Simulation summary

When In3AlP2As2 (Amm2) (+0.5% uniaxial strain along [001]) is calculated with LDA, the computed band gap is 0.31 eV.
When orthorhombic Fe$_3$Zn (Cmmm) is calculated with TM (remark: doubtful), the magnetic moment is 0.78 μB/atom.
We ran PET-OMat-S+D3(BJ) (machine-learned potential) on chalcopyrite magnesium silicon arsenide and found that its mean lattice thermal conductivity at 300 K is 8.950 W/(m K), its lattice thermal conductivity across the c axis at 300 K is 9.186 W/(m K), its lattice thermal conductivity along the c axis at 300 K is 8.477 W/(m K) and its mean lattice thermal conductivity at 300 K with a single isotope of each element is 9.038 W/(m K).
We ran MACE-MPA-0 (machine-learned potential) on monoclinic Ca$_2$ZnO$_2$Br$_2$ (C2/m) and found that its volume is 19.8 Å³/atom.
We ran WC on tetragonal TaRu$_5$Si$_4$ (P4/mmm) and found that its formation energy is -0.62 eV/atom.
We ran PET-MAD-S 1.6 (machine-learned potential) on tetragonal MgTi$_2$Zr (P4mm) (remark: without LO-TO splitting) and found that its highest zone-center phonon is 233 cm-1.
When rhombohedral MgTi$_2$C (R3m) is calculated with PBEsol, the density of states within about 0.2 eV of the Fermi level is 0.693 states/eV per atom, the mean Fermi velocity is 2.698 10⁵ m/s, the shear modulus (Hill average) is 35.61 GPa, the Young's modulus (Hill average) is 95.64 GPa, the elastic constant C11 is 229.5 GPa and the elastic constant C12 is 77.70 GPa.
When As2O3 (P31c) (at 10 GPa) is calculated with r²SCAN (remark: doubtful: two programs disagree under PBEsol), the birefringence (extraordinary less ordinary index) is 0.197. In the lab, As2O3 (claudetite, P21/c) at ambient pressure shows a size of the birefringence of 0.14 (greatest minus least index).
When IrAgCu6 (P4/mmm) is calculated with r²SCAN, the resistivity from phonons at 300 K (in the basal plane) is 7.410 μΩ cm, the resistivity from phonons at 300 K (along c) is 7.091 μΩ cm, the electron-phonon coupling constant λ is 0.165 and the electrons' mean free path at 300 K is 16.81 nm.
When beta-gold monoselenide (+0.5% strain applied along the [001] axis) is calculated with HSE06+D3(BJ) (remark: without LO-TO splitting), the highest zone-center phonon is 236 cm-1.
When orthorhombic Al$_4$PAs$_3$ (Amm2) (external pressure of 2 GPa) is calculated with PBEsol (remark: without LO-TO splitting), the highest zone-center phonon is 414 cm-1.
We ran PBEsol on tetragonal RbKH$_2$Cl$_4$ (I422) and found that its computed band gap is 5.39 eV.
When PdPtH6 (R-3) (+1.6% biaxial strain in the (10-10) plane, other dimensions held) is calculated with SevenNet-l3i5 (machine-learned potential), the lowest optical phonon at the zone centre (negative if imaginary) is -381.6 cm⁻¹.
We ran LDA on ferroelectric orthorhombic hafnium dioxide (external pressure of 2.5 GPa) and found that its volume is 10.5 Å³/atom. Experimentally, HfO2 (P21/c) at ambient pressure has a volume of 11.53 Å³/atom (diffraction).
We ran HISS on Al2P (P-3m1) and found that its volume is 16.5 Å³/atom.
When hexagonal AgCuGa$_2$O$_4$ (P$\bar{6}$m2) is calculated with r²SCAN (remark: doubtful), the hole mass (harmonic mean over directions) is 4.801 m_e.
When orthorhombic MgZn$_2$Se$_3$ (Cmc2$_1$) is calculated with r²SCAN, the electron effective mass is 0.16 m_e.
When orthorhombic MgPb$_2$S$_3$ (Immm) is calculated with r²SCAN, the computed band gap is 0.95 eV.
When tetragonal Pd$_5$Au$_2$Cu (I4/mmm) is calculated with HSE06, the volume is 15.3 Å³/atom.
When orthorhombic RuCu (Amm2) is calculated with PBEsol, the resistivity at 300 K is 41.4 μΩ cm.
When hexagonal AlCu (P6/mmm) (+2.4% strain applied along the [1$\bar{1}$00] axis) is calculated with HSEsol, the computed band gap is 0.00 eV. Measurements on unstrained AlCu (body-centered orthorhombic) find a band gap of 0 eV (metallic, no gap).
We ran HSE06 on rhombohedral LiThNS (R$\bar{3}$m) and found that its computed smallest direct gap is 2.950 eV.
We ran r²SCAN on monoclinic Sr$_4$As$_2$ClBr (P2/m) (+2% (100) biaxial strain) and found that its static dielectric constant is 14.0.
We ran r²SCAN on L12 Au$_3$Cu (-1.5% strain applied along the [111] axis) and found that its density of states within about 0.2 eV of the Fermi level is 0.304 states/eV per atom, its mean Fermi velocity is 9.182 10⁵ m/s, its energy relative to the unstrained cell is 0.888 meV/atom and its uniaxial stress, positive in tension is -1.287 GPa.
We ran PBEsol on orthorhombic TiMoZnAl (Pmmm) (using the TiMoAuAl cell parameters) and found that its electron-phonon coupling constant λ is 0.371 and its electrons' mean free path at 300 K is 6.999 nm.
We ran MACE-MPA-0 (machine-learned potential) on CaIr2C2 (Fddd) (remark: without LO-TO splitting) and found that its highest zone-center phonon is 630 cm-1.
We ran r²SCAN on trigonal TiGe$_2$O$_6$ (P$\bar{3}$1m) and found that its formation energy is -2.26 eV/atom.
We ran r2SCAN+D4 on monoclinic Na$_2$LiAgAu$_2$C$_6$ (C2) (remark: doubtful) and found that its electron effective mass is 0.34 m_e.
When ZrTiTe4 (C2/m) (+2.4% uniaxial strain along [100], other dimensions held) is calculated with mBEEF, the density of states within about 0.2 eV of the Fermi level is 0.310 states/eV per atom.
We ran PET-OMat-S (machine-learned potential) on tetragonal CaZr$_2$Ru$_2$ (I4/mmm) and found that its formation energy is -0.23 eV/atom.
When cubic InCu$_4$Er (F$\bar{4}$3m) is calculated with WC (remark: doubtful: differences from other cells or methods may come from unequal k-meshes, smearings or other settings), the density of states within about 0.2 eV of the Fermi level is 3.132 states/eV per atom and the spin polarisation near the Fermi level is -89.06 %.
When Y2C electride (R-3m) is calculated with LDA (VWN), the density of states within about 0.4 eV of the Fermi level is 0.847 states/eV per atom.